We ran revPBE on Mo3W2HfN6 in P-3m1 (at p = 8 GPa) and found that its calculated Eg is 0.0 eV.
We ran LDA on GeSi7 in P-43m (remark: doubtful: it includes the strain energy of another functional's geometry) and found that its relative energy vs. the P1 polymorph is 0.33 meV atom⁻¹.
When Cd6S3SeTe2 in P3m1 is calculated with Stillinger-Weber (force field) (remark: without LO-TO splitting), the highest phonon wavenumber at q = 0 (without LO–TO splitting) is 361 1/cm.
We ran WC on a 2D sheet of vanadium disulfide (VS2) and found that its D(E) averaged from about 0.2 eV below to about 0.2 eV above EF is 0.744 states/eV per atom, its spin polarization near EF is 1.17 % and its highest spin moment of any atom is 0.162 μB.
When Hg6SeTe5 in P3m1 (sheared by +3.6% between the [1-100] and [0001] axes) is calculated with PET-OMat-S (machine-learned potential), the E_strained − E_unstrained is 1.824 meV atom⁻¹ and the shear stress component is 0.455 GPa.
When Ba2ZnSeO6 in Fm-3m is calculated with MACE-MPA-0 (machine-learned potential), the volume per atom is 13 Å³/atom.
We ran PBE+D3(BJ) on In2B4N3P3 in Amm2 and found that its unit-cell edge length a is 6.671 Å, its lattice parameter b is 3.182 Å, its c-axis lattice parameter is 17.10 Å, its volumetric mass density is 3.731 g cm⁻³ and its average nearest-neighbour interatomic distance is 1.698 Å.
When WTi in P2_1/m is calculated with PET-MAD-S 1.6 (machine-learned potential), the lowest zone-center optical phonon frequency (negative if imaginary) is 128.6 1/cm.
When α-quartz germanium dioxide in P3_121 is calculated with LDA, the enthalpy of formation is -1.9 eV/atom. In experiments on GeO2 (P3121), the formation enthalpy is -552.3 kJ/mol, or -1.908 eV/atom (hexagonal, 298 K).
When Al2Ga5InP8 in Cm is calculated with PBEsol, the mean distance between the phosphorus site and the 4 closest atoms is 2.383 Å.
When Hf2SnBaO6 in P4/mmm is calculated with SCAN (remark: doubtful), the hole effective mass mh* harmonically averaged over directions is 1.559 m₀.
We ran rev-vdW-DF2 on PtWSe2Te2 in P3m1 and found that its volume per atom is 24 Å³/atom.
We ran WC on NiAs-type BiNi in P63/mmc and found that its D(E) averaged from about 0.2 eV below to about 0.2 eV above EF is 0.658 states/eV per atom and its Fermi velocity averaged over the Fermi surface is 5.899 10⁵ m/s.
When Bi2Sn2Ni3 in C2/m (+1.5% biaxial strain parallel to (001)) is calculated with PBEsol, the volume per atom is 19 Å³/atom.
When PbSb in P-6m2 (on the lattice of PbBi) is calculated with PBEsol (remark: without LO-TO splitting), the highest phonon wavenumber at q = 0 (without LO–TO splitting) is 48 1/cm.
We ran PBE+U on FeCrTeO6 in P4_2nm and found that its enthalpy of formation is -1.8 eV/atom.
We ran PBE on Co2Si in P63/mmc and found that its volumetric mass density is 7.571 g cm⁻³, its average nearest-neighbour interatomic distance is 2.312 Å, its unit-cell edge length a is 3.888 Å, its c-axis lattice parameter is 4.891 Å and its mean distance between the cobalt site and the 8 closest atoms is 2.470 Å. Experimentally, Co2Si (Pnma) has a density of 7.28 g/cm³ (273 K).
We ran GW (G₀W₀@PBEsol) on magnesium oxide (MgO) in Fm-3m and found that its calculated minimum direct band gap is 7.366 eV. In the lab, it shows a band gap of 7.8 eV (rock-salt, approximate).
When VLiCs2O4 in Cmc2_1 is calculated with PBE+U, the unit-cell edge length a is 6.119 Å, the lattice parameter b is 12.54 Å and the c-axis lattice parameter is 8.323 Å. Measurements on it find a = 6.105, b = 12.226, c = 8.155 Å (diffraction, on the paper's own axes).
We ran r2SCAN on Bi5FeTi3O15 in Cm and found that its net magnetic moment μ is 0.2 μB per atom.
We ran r2SCAN on NbMoN2 in Imm2 (+3% biaxial strain in the (001) plane, other dimensions held) and found that its D(E) averaged from about 0.2 eV below to about 0.2 eV above EF is 0.382 states/eV per atom and its average of the two in-plane principal stresses (tension taken as positive) is 22.82 GPa.
When GST (Ge2Sb2Te5) in P-1 is calculated with PET-MAD-S 1.6 (machine-learned potential), the volume per atom is 32 Å³/atom.
When pyrite-type zinc diselenide is calculated with PBE+D3(BJ), the enthalpy of formation is -0.3 eV/atom.
When Al4NP2As in R3m is calculated with GFN1-xTB (tight binding), the volume per atom is 19 Å³/atom.